DFT results

SevenNet-0 (machine-learned potential) gives InGa3As2Sb2 (space group Cmm2) (+2% isotropic strain within the (001) plane) an atomic volume of 28.8 A^3/atom. As measured, unstrained SiO2 (P42/mnm) has an optical gap of 8.75 eV (single crystal, 290 K, optical absorption threshold). PBEsol gives SiO2 (space group P6222) (+2% biaxial strain in the (0001) plane) a calculated lowest direct bandgap of 5.744 eV. SCAN predicts that ordered Mg0.25Zn0.75O (space group Amm2) (-3.6% isotropic strain within the (010) plane) has a directionally averaged hole effective mass (harmonic mean) of 0.735 mₑ. PBE predicts that Ag (space group C2/m) (+2.4% isotropic strain within the (001) plane) has a longest Ag–X distance (X = first-shell neighbor) of 2.998 Å and a strain perpendicular to the (001) plane of -3.657 %.